DFT results

1. monoclinic zirconia: LAK elastic constant C33 276 GPa, elastic constant C44 73.0 GPa, elastic constant C66 116 GPa
2. perovskite YTiO3 [Pnma]: revPBE cell volume per atom 11.9 A^3/atom; vs observed: volume = 11.55 Å³/atom (293 K, diffraction)
3. fluorite calcium fluoride: vdW-DF-cx elastic constant C33 162 GPa, elastic constant C44 32.1 GPa, elastic constant C66 32.1 GPa; vs observed: C44 = 34.7 GPa (fluorite, single crystal, 293 K, ultrasonic), C66 = 33.8 GPa (fluorite, single crystal)
4. SrCd2Sb2 [P-3m1], structure relaxed with r2SCAN+rVV10: HISS calculated Eg 0.88 eV
5. hcp hafnium [P63/mmc]: HSE06 Debye temp. 274 K; vs observed: Debye temperature = 252 K (99.96% purity)
6. Lu5Ge3 [P63/mcm]: revPBE+D3 cell volume per atom 22.1 A^3/atom
7. CuSe3Br [Pmna]: PBE+D3 lattice constant a 14.349 Å, unit-cell parameter b 4.416 Å, c 7.641 Å; vs observed: a = 14.363, b = 4.488, c = 7.696 Å (diffraction, on the paper's own axes)
8. rock-salt tantalum carbide: BLYP polycrystalline shear modulus G 200 GPa, orientation-averaged Young's modulus 490 GPa, orientation-averaged Poisson's ratio 0.227, elastic constant C11 641 GPa, elastic constant C12 128 GPa, elastic constant C13 128 GPa; vs observed: shear modulus = 221 GPa, Young's modulus = 560 GPa, Poisson's ratio = 0.24 (experiment of Brown et al. 1966), C11 = 550 GPa (B1, single crystal, neutron data), C12 = 150 GPa (B1, single crystal, neutron data)
9. PbCrO4 (lead chromate) [P21/c]: RPBE (remark: it relaxed far from the starting structure) E_form -1.60 eV per atom; vs observed: formation enthalpy = -225.2 kcal/mol (single crystal, 298 K)
10. Re3B [Cmcm]: HSEsol (remark: from a calculation that gave no moduli) elastic constant C11 663 GPa, elastic constant C12 307 GPa, elastic constant C13 315 GPa, elastic constant C33 635 GPa, elastic constant C44 -35.6 GPa, elastic constant C66 269 GPa
11. EuSe2 (europium diselenide) [I4/mcm]: PBEsol spin moment per Eu atom 6.67 μ_B
12. orthorhombic perovskite terbium scandate: PBE0 E_form -3.73 eV per atom
13. pyrophanite (MnTiO3) [R-3]: HSE06 (remark: in its own antiferromagnetic order) magnetic moment per atom 0.00 μB per atom
14. NbN [Fm-3m]: vdW-DF-cx bulk modulus K 331 GPa; vs observed: bulk modulus = 292 GPa (single crystal, from measured single-crystal elastic constants)
15. cubic cesium lead chloride, structure relaxed with r2SCAN+rVV10: QSGW calculated smallest direct gap 4.58 eV
16. β-NbPt3: HSE06, corrected for spin-orbit coupling E_form -0.77 eV per atom
17. AuCu3-type LuPt3: PET-OMATPES (a learned potential that was trained on r2SCAN), at its own relaxed structure and not DFT's cell volume per atom 16.6 A^3/atom; vs observed: volume = 16.33 Å³/atom (diffraction)
18. dolerophanite (copper oxysulfate): rev-vdW-DF2 lattice constant a 9.362 Å, unit-cell parameter b 6.361 Å, c 7.691 Å, unit cell parameter beta 122.33 °; vs observed: a = 9.355, b = 6.312, c = 7.628 Å (monoclinic dolerophanite, C2/m setting, x-ray diffraction, on the paper's own axes)
19. ZnSnSb2 (zinc tin antimonide) [I-42d]: r2SCAN+D4 lattice constant a 6.286 Å, c 12.616 Å; vs observed: a = 6.28, c = 12.56 Å (chalcopyrite)
20. NaAsS2 [P21/c]: r2SCAN0 cell volume per atom 23.5 A^3/atom; vs observed: volume = 23.00 Å³/atom (diffraction)
21. TlBiTe2 (thallium bismuth telluride) [R-3m]: r2SCANh lattice constant a 4.544 Å, c 23.870 Å; vs observed: a = 4.526, c = 23.12 Å (X-ray diffraction)
22. Pb2O3 (lead sesquioxide) [P21/c]: PBEsol E_form -1.00 eV per atom; vs observed: formation enthalpy = -491.7 kJ/mol (298 K)
23. Cs2CuCl4 (cesium tetrachlorocuprate) [Pnma]: r2SCAN calculated Eg 0.79 eV
24. CeSi [Pnma]: rev-vdW-DF2 spin moment per Ce atom 0.65 μ_B
25. TbInO3 (terbium indate) [P63cm]: MS2 E_form -2.61 eV per atom
26. C15 CaAl2: r2SCAN+rVV10 bulk modulus K 62 GPa; vs observed: bulk modulus = 47 GPa
27. jamesonite (Pb4FeSb6S14): HSEsol lattice constant a 3.996 Å, unit-cell parameter b 19.027 Å, c 15.565 Å, unit cell parameter beta 91.77 °
28. BaTm2CuO5 [Pnma]: HSE06 (remark: in its own antiferromagnetic order; 4f moments left out) magnetic moment per atom 0.00 μB per atom
29. rock-salt chromium nitride: SCAN E_form -0.93 eV per atom; vs observed: formation enthalpy = -29.8 kcal/mol (298 K)
30. BaMn2P2 [I4/mmm]: optB88-vdW (remark: in its own antiferromagnetic order) magnetic moment per atom 0.00 μB per atom
31. Na (sodium) [Im-3m]: revPBE bulk modulus K 7 GPa; vs observed: bulk modulus = 6.7 GPa (from measured elastic constants)
32. γ'-molybdenum monocarbide: rev-vdW-DF2 bulk modulus K 342 GPa